Formula, Space group, Case, experiment, Theory, Remark, Result
tetragonal K2MgI4, I4/mmm, -, -, PBEsol, -, elastic constant C13 9.22 GPa; elastic constant C33 28.21 GPa; elastic constant C44 2.70 GPa; Poisson's ratio (Hill average) 0.337; longitudinal speed of sound in a polycrystal 2.491 km/s; transverse speed of sound in a polycrystal 1.236 km/s
B2 ScCd, Pm-3m, -, -, PBEsol, -, "density of states within about 0.2 eV of the Fermi level 1.053 states/eV per atom; mean Fermi velocity 3.315 10⁵ m/s; Drude plasma energy (mean over directions) 4.161 eV; resistivity times mean free path, ρλ (mean over directions) 11.29 10⁻¹⁶ Ω m²"
rhombohedral sodium azide, -, initial structure: R3m, -, WC, -, volume 15 Å³ per atom
tetragonal CaNi2P2, I4/mmm, -, -, AM05, -, energy of formation -0.9 eV per atom
MgO, Fm-3m, at 3 GPa, "MgO (rocksalt, Fm-3m) at ambient pressure: highest zone-centre phonon 401 cm⁻¹ (powder, IR absorption)", PBEsol, without LO-TO splitting, top optical phonon 403 cm⁻¹
cubic K3AgCl4, Pm-3m, -, -, PBEsol, doubtful, hole mass (harmonic mean over directions) 0.956 m_e
alpha-boron, -, at 10 GPa, "B (α-rhombohedral, R-3m) at ambient pressure: a = 4.908, c = 12.567 Å; B (β-rhombohedral, R-3m) at ambient pressure: density 2.35 g/cm³ (298 K, 99.5% purity)", PBEsol, -, lattice constant a 4.802 Å; lattice constant c 12.33 Å; density 2.624 g/cm³; mean distance to the nearest neighbour 1.701 Å; shortest distance from B to its first shell of neighbours 1.642 Å; longest distance from B to its first shell of neighbours 1.942 Å
L12 Pt3Sn, -, +2% equibiaxial strain in (001), -, PBEsol, -, "resistivity times mean free path, ρλ (in the basal plane) 36.88 10⁻¹⁶ Ω m²; resistivity times mean free path, ρλ (along c) 27.65 10⁻¹⁶ Ω m²; energy relative to the unstrained cell 9.151 meV/atom; mean in-plane stress, positive in tension 4.320 GPa"
D022 titanium trialuminide, -, at 3 GPa, -, LDA, -, volume 15 Å³ per atom
rhombohedral Y2ScInN4, R-3m, -, -, LDA, -, hole mass (harmonic mean over directions) 0.541 m_e
face-centered cubic platinum, -, -, Debye temperature 225 K (average value), AM05, -, elastic Debye temperature 244.1 K
ScGaN2, R-3m, at 16 GPa, -, LDA, -, theoretical smallest direct gap 2.820 eV
AlB2-type ZrB2, P6/mmm, "-2.4% biaxial strain in the (11-20) plane, other dimensions held", -, r2SCAN, -, theoretical band gap 0.0 eV
CaMg2Sb2, P-3m1, +0.5% biaxial strain in the (0001) plane, -, PBEsol, -, "energy relative to the unstrained cell 0.398 meV/atom; mean in-plane stress, positive in tension 0.475 GPa"
rhombohedral Y2C (diyttrium carbide), R-3m, -, volume 22.71 Å³/atom (diffraction), LDA, -, volume 22 Å³ per atom
NbFeAs, F-43m, -, -, PBEsol, -, Poisson's ratio (Hill average) 0.287; longitudinal speed of sound in a polycrystal 6.461 km/s; transverse speed of sound in a polycrystal 3.528 km/s; elastic Debye temperature 476.1 K
CsCl-type RuSi, Pm-3m, -, -, WC, doubtful, density of states within about 0.2 eV of the Fermi level 0.113 states/eV per atom
hcp yttrium, -, -, "C33 76.9 GPa (hexagonal, single crystal, 298 K, adiabatic), C44 24.3 GPa (hexagonal, single crystal, 298 K), Poisson's ratio 0.27 (α), longitudinal speed of sound 4280 m/s (α), transverse speed of sound 2.52 km/s, Debye temperature 244.4 K (α, 0 K, calorimetric)", PBEsol, -, elastic constant C33 85.08 GPa; elastic constant C44 26.92 GPa; Poisson's ratio (Hill average) 0.236; longitudinal speed of sound in a polycrystal 4.076 km/s; transverse speed of sound in a polycrystal 2.394 km/s; elastic Debye temperature 251.1 K
BeZnS2, P-4m2, -, -, PBEsol, -, hole mass (harmonic mean over directions) 0.433 m_e; shear modulus (Hill average) 46.48 GPa; Young's modulus (Hill average) 118.4 GPa; elastic constant C11 156.3 GPa; elastic constant C12 35.41 GPa
A15 Nb3Sb, -, at 9 GPa, "Nb3Sb (A15, Pm-3n) at ambient pressure: a = 5.262 Å; Nb3Sb (β-W, Pm-3n) at ambient pressure: density 9.126 g/cm³", PBEsol, -, lattice constant a 5.161 Å; density 9.676 g/cm³; mean distance to the nearest neighbour 2.657 Å; shortest distance from Nb to its first shell of neighbours 2.580 Å; longest distance from Nb to its first shell of neighbours 3.160 Å; change in volume -4.284 %
TiAl, P-3m1, 2 + 2 superlattice, -, PBEsol, -, "resistivity times mean free path, ρλ (along c) 30.36 10⁻¹⁶ Ω m²"
tetragonal Ti2Cd, I4/mmm, +0.8% equibiaxial strain in (001), -, PW91, -, density of states within about 0.2 eV of the Fermi level 0.668 states/eV per atom; mean Fermi velocity 2.759 10⁵ m/s
tetragonal CaPd2Si2, I4/mmm, -, -, PBEsol, -, density of states within about 0.2 eV of the Fermi level 0.529 states/eV per atom; shear modulus (Hill average) 45.48 GPa; Young's modulus (Hill average) 120.8 GPa; elastic constant C11 173.2 GPa; elastic constant C12 65.93 GPa; elastic constant C13 98.42 GPa
antifluorite magnesium germanide, -, -, band gap 0.55 eV (cubic), mBJ, -, theoretical band gap 0.5 eV